First-principles data

InGaO3 (R32, rhombohedral), +1% biaxial strain in the (0001) plane by PET-MAD-S 1.6 (machine-learned potential) -> atomic volume 11.3 Å³ per atom; vs measured: unstrained InGaO3 (P63/mmc): volume = 11.42 Å³/atom (diffraction)
LiInS2 (P3m1, trigonal) by DFT (PBEsol) -> calculated band gap E_g 0.64 eV; vs measured: LiInS2 (Pna21): band gap = 3.57 eV (298 K)
In4Ga4P5As3 (Cm, monoclinic) by SevenNet-l3i5 (machine-learned potential) -> formation energy per atom -0.30 eV per atom
NaMnAs (P4/nmm, tetragonal) by DFT (r2SCAN) -> net spin moment 0.00 μ_B/atom
ThTe3, two-dimensional (2D) nanosheet by DFT (r2SCAN) -> lowest zone-center optical phonon frequency (negative if imaginary) 20.51 cm-1
LuAlO3 (R32, rhombohedral), on the lattice of ScAlO3 by DFT (r2SCAN) -> average electron effective mass 0.54 m_e
GeCrTe3 (R-3, rhombohedral) by LDA+U -> largest atomic spin magnetic moment 3.503 μB; vs measured: ordered moment = 3 μB (layered van der Waals crystal, ferromagnetic, single crystal, for Cr, 10 K, magnetization)
β-Zn2V2O7, +2% biaxial strain in the (010) plane by SevenNet-l3i5 (machine-learned potential) -> E_strain 3.856 meV per atom, average of the two in-plane principal stresses (tension taken as positive) 2.435 GPa
TiBr3, two-dimensional (2D) nanosheet, +0.75% uniaxial strain along a shortest lattice vector by DFT (r2SCAN) -> EA 5.06 eV
Li2Ni3F8 (R-3m, rhombohedral) by LDA+U -> calculated band gap E_g 3.89 eV
CdZnS2 (R3m, rhombohedral) by DFT (PBEsol) -> calculated minimum direct energy gap 1.266 eV
Ni2GeSi (Pmn21, orthorhombic) by DFT (PBE) -> atomic volume 13.0 Å³ per atom
VCoSi (F-43m, cubic), -3% biaxial strain in the (001) plane, other dimensions held by DFT (PBE) -> direction-averaged hole mass m_h (harmonic mean) 0.641 m_e, E_strain 36.38 meV per atom, average of the two in-plane principal stresses (tension taken as positive) -15.70 GPa
In2Te3, two-dimensional (2D) nanosheet by DFT (PBEsol) -> density of states N(E) averaged over approximately E_F ± 0.2 eV 0.395 states/eV per atom
GePb3 (P-4m2, tetragonal), at 3 GPa by DFT (PBE) -> density of states N(E) averaged over approximately E_F ± 0.2 eV 0.261 states/eV per atom
InGaAl2P4 (P3m1, trigonal) by MACE-MPA-0 (machine-learned potential) -> lowest zone-center optical phonon frequency (negative if imaginary) 55.61 cm-1
ε-Cu3Sn (Pmmn), -1% uniaxial strain along [001] by DFT (PBEsol) -> cell parameter a 4.280 Å, b-axis length 5.465 Å, lattice parameter c 4.735 Å, volumetric mass density 9.277 g/cc, mean nearest-neighbour distance 2.604 Å, d_min(Sn–first shell) 2.691 Å; vs measured: Cu3Sn (Pmmn): a = 4.32, b = 5.49, c = 4.74 Å (diffraction, on the paper's own axes); unstrained Cu3Sn (orthorhombic Cu3Ti type, Pmmn): density = 8.9 g/cm³
ScBN2 (P-6m2) by rVV10 -> density of states N(E) averaged over approximately E_F ± 0.2 eV 0.423 states/eV per atom, mean Fermi velocity ⟨v_F⟩ 1.832 10⁵ m/s
Cu (Fm-3m, cubic) by DFT (PBE) -> cell parameter a 3.635 Å, volumetric mass density 8.791 g/cc, mean nearest-neighbour distance 2.570 Å; vs measured: a = 3.61 Å (fcc, 298 K), density = 8.93 g/cm³ (wire)
TiSiO4 (F222, orthorhombic) by DFT (r2SCAN) (remark: doubtful) -> direction-averaged hole mass m_h (harmonic mean) 2.286 m_e
KYScTaO6 (P4mm, tetragonal) by DFT (LDA) (remark: doubtful) -> direction-averaged hole mass m_h (harmonic mean) 1.775 m_e
LiSn3O4 (Cmmm, orthorhombic), at 20 GPa by revTPSS (remark: doubtful: it relaxed to a cell whose proportions differ from the given one's by over 8%) -> density of states N(E) averaged over approximately E_F ± 0.2 eV 0.267 states/eV per atom
In2PSb (P3m1, trigonal) by DFT (PBEsol) (remark: without LO-TO splitting) -> highest phonon wavenumber at q = 0 (without LO–TO splitting) 304 cm-1
AuAgTe4 (P2/c), -1.5% biaxial strain in the (100) plane by PBE+D3(BJ) (remark: doubtful) -> E_strain 3.108 meV per atom